InGaN2 (R-3m), at 16 GPa; MACE-MPA-0 (machine-learned potential); volume 11 Å³ per atom
Ge3SiO8 (P2); DFT (r2SCAN); calculated lowest direct band-gap energy E_dir 3.418 eV
Al5BSb6 (P3m1); MACE-MPA-0 (machine-learned potential); volume 28 Å³ per atom
ScGe2SbSe5 (P3m1); DFT-LDA; effective mass of electrons 0.60 mₑ
Re3N (P-6m2), +3% isotropic strain within the (11-20) plane; DFT (PBEsol); volume 13 Å³ per atom
beta-cuprous chloride, uniaxial strain ∥ [1-100]: +1%; GFN1-xTB (tight binding); min. optical phonon freq. at Γ (imag. as negative) 50.61 1/cm
Bi2Sb2S3Se3 (R3m); revPBE+D3; formation enthalpy -0.4 eV per atom
MgI2 (R-3m), +3% biaxial strain in the (0001) plane; PBEsol+D3(BJ); volume 33 Å³ per atom; vs expt.: unstrained MgI2 (P-3m1): volume 34.18 Å³/atom (150 K, diffraction)
LiAg2 (P6/mmm); DFT (PBEsol); min. optical phonon freq. at Γ (imag. as negative) -57.44 1/cm
InTe (Pm-3m); DFT-LDA (remark: doubtful: it includes the strain energy of another functional's geometry); energy relative to the rock-salt phase 211.5 meV atom⁻¹
La2AlLuO6 (Pm); DFT (PBE); average Al-site bond length (7 nearest neighbors) 2.280 angstrom
cubic caesium antimonide; DFT (PBEsol) (remark: without LO-TO splitting); highest phonon wavenumber at q = 0 (without LO–TO splitting) 73 1/cm
K2TaNbO6 (P4mm), ε_biax = +2% in the (001) plane, all other strains zero; HSE06@PBE; calculated energy band gap 3.4 eV; vs expt.: unstrained KTa0.5Nb0.5O3 (alloy): band gap 3.6 eV
In2GaTlSb4 (Pm); PET-OMat-S (machine-learned potential); formation enthalpy 0.0 eV per atom
CrNbN2 (R-3m), at 5 GPa; DFT (PBE); magnetization M 0.4 μB/atom
delta-Pd2Al3, -3% isotropic strain within the (11-20) plane; DFT (PBEsol); volume 15 Å³ per atom
ZrTi2Nb2N5 (Imm2); DFT (PBE); cell parameter a 3.092 angstrom; b lattice parameter 4.403 angstrom; unit-cell edge length c 15.60 angstrom; mass density 6.928 g/cm3; avg. NN distance rNN 2.161 angstrom
dimagnesium silicide (Fm-3m); DFT (PBE); incompressibility 55 GPa; vs expt.: bulk modulus 57 GPa
hexagonal close-packed titanium, uniaxial strain ∥ [1-100]: +1.5%; PET-OMAD-S (machine-learned potential); volume 17 Å³ per atom; vs expt.: unstrained Ti (P63/mmc): volume 17.66 Å³/atom (diffraction)
Pb5C3Ge2 (P3m1), at 1.5 GPa; rev-vdW-DF2; volume 23 Å³ per atom
Cu2ScGaO4 (P-31m); MACE-MPA-0 (machine-learned potential); volume 12 Å³ per atom
Sn4S3Se, nanosheet; HSE06@PBE; calculated energy band gap 1.2 eV
In4PAs3 (P-43m), uniaxial strain ∥ [111]: +1.6%; DFT-LDA; volume 27 Å³ per atom
CdSnAs2 (P-4m2); DFT (r2SCAN); incompressibility 56 GPa
Pb2MgSeTe2 (P-3m1), lattice parameters set to Pb2CdSeTe2 values; DFT (PBE); elastic constant C33 63.07 GPa; elastic constant C44 27.23 GPa; Hill-averaged Poisson ratio 0.271; longitudinal sound velocity vl (polycrystalline) 3.175 km/s; S-wave velocity of the polycrystalline material 1.780 km/s; Debye temperature from elastic constants 187.2 K
ScAl3N4 (Pm-3m), at 12 GPa; GW (G0W0 from PBE); calculated lowest direct band-gap energy E_dir 3.490 eV
BaSrHfNbO6 (F-43m); DFT (PBE); volume 14 Å³ per atom
KC (F-43m); DFT (PBEsol) (remark: doubtful); volume 33 Å³ per atom; vs expt.: KC (C2/m): volume 32.07 Å³/atom (diffraction)
ReCoGe2 (P21); PET-OMat-S (machine-learned potential); min. optical phonon freq. at Γ (imag. as negative) 86.92 1/cm
SnSiS2Se2, nanosheet, isotropic in-plane strain of +2.4%; HSE06@PBE; calculated lowest direct band-gap energy E_dir 1.324 eV
Hg2MgTe3 (Imm2); PET-OMat-S (machine-learned potential); formation enthalpy -0.4 eV per atom
In3Br2I (P-6m2); DFT (PBEsol); elastic constant C13 20.58 GPa; elastic constant C33 35.70 GPa; elastic constant C44 12.04 GPa; Hill-averaged Poisson ratio 0.384; longitudinal sound velocity vl (polycrystalline) 2.240 km/s; S-wave velocity of the polycrystalline material 0.972 km/s